Calculated properties

[WC] ZnGePAs in Cc: formation energy = -0.17 eV/atom
[MACE-MPA-0 (machine-learned potential)] CaZn2 in Imma: formation energy = -0.30 eV/atom; vs measured: formation enthalpy = -22.5 kcal/mol, or -0.325 eV/atom (298 K)
[AM05] Pt4AlGa3Ge4 in P-43m: formation energy = -0.54 eV/atom
[DFT (LDA)] Ga3AlAs3Sb in R3m: formation energy = -0.27 eV/atom
[DFT-HSE06] Ba10SrLa in I4/mmm: formation energy = 0.05 eV/atom
[DFT-r2SCAN] Zr2S3Te in P3m1 (remark: doubtful: it includes the strain energy of another functional's geometry): formation energy = -1.61 eV/atom
[DFT-r2SCAN] KAg2AlF6 in Fm-3m: formation energy = -2.53 eV/atom
[r²SCAN+rVV10] Mg3Pt2ZnSi2 in P3m1: formation energy = -0.59 eV/atom
[r²SCAN+rVV10+SOC] LiTlI2 in Cmcm: formation energy = -1.17 eV/atom
[AM05] VNbAs2P2 in Cm (remark: doubtful: it includes the strain energy of another functional's geometry): formation energy = -0.59 eV/atom
[optB88-vdW] HfNbP2 in R3m: formation energy = -1.03 eV/atom
[DFT-HSE06] PtPdAgZn in Pmmm: formation energy = -0.36 eV/atom
[BEEF-vdW] NbCoSi in F-43m: formation energy = -0.58 eV/atom
[SCAN] Al2CS in I-42d (remark: doubtful: it includes the strain energy of another functional's geometry): formation energy = -0.76 eV/atom
[DFT-HSE06] Y4Co2Pt2BC in I4/mmm: formation energy = -0.52 eV/atom
[MACE-MPA-0 (machine-learned potential)] Sr2InBiO6 in C2/m: formation energy = -2.07 eV/atom
[DFT-PBEsol] AlPS2TeSe in P1: formation energy = -0.37 eV/atom
[DFT (LDA)] ZnSiN2 in I-42d: formation energy = -1.15 eV/atom
[WC] BaSrGa4 in P6/mmm (remark: doubtful: it includes the strain energy of another functional's geometry): formation energy = -0.51 eV/atom
[DFT-r2SCAN] ZrMoPt4 in Pmmm: formation energy = -0.69 eV/atom
[DFT-PBEsol] SnGe3 in Cmcm: formation energy = 0.03 eV/atom
[BEEF-vdW] Zn4Se3Te in Pmm2 (remark: doubtful: it relaxed to a cell whose proportions differ from the given one's by over 8%): formation energy = -0.49 eV/atom
[DFT-HSE06] AgTlTe in Pnma (remark: doubtful: it includes the strain energy of another functional's geometry): formation energy = -0.29 eV/atom; vs measured: formation enthalpy = -63.59 kJ/mol (298 K, EMF)
[LAK] CdAl4As4Te in R3m (remark: doubtful: it includes the strain energy of another functional's geometry): formation energy = -0.51 eV/atom
[r²SCAN+D3(BJ)-ATM] TlGaCl6 in R-3 (remark: doubtful: it includes the strain energy of another functional's geometry): formation energy = -1.06 eV/atom
[PET-OMAD-S (machine-learned potential)] Cu2STe in R3m: formation energy = -0.10 eV/atom
[DFT-r2SCAN] ZrTi5AgIn in Pmm2: formation energy = -0.07 eV/atom
[DFT (LDA)] Ti2GeAsTe2 in P-4m2: formation energy = -0.67 eV/atom
[DFT-HSE06] MgZnS2 in Pmmn (remark: doubtful: it includes the strain energy of another functional's geometry): formation energy = -1.09 eV/atom
[PET-MAD-S 1.6 (machine-learned potential)] SrCuGe in I41md: formation energy = -0.47 eV/atom
[DFT-PBEsol] cubic Na3SbS4: formation energy = -0.78 eV/atom
[DFT-r2SCAN] Li2AcBSe3S in Cm: formation energy = -1.40 eV/atom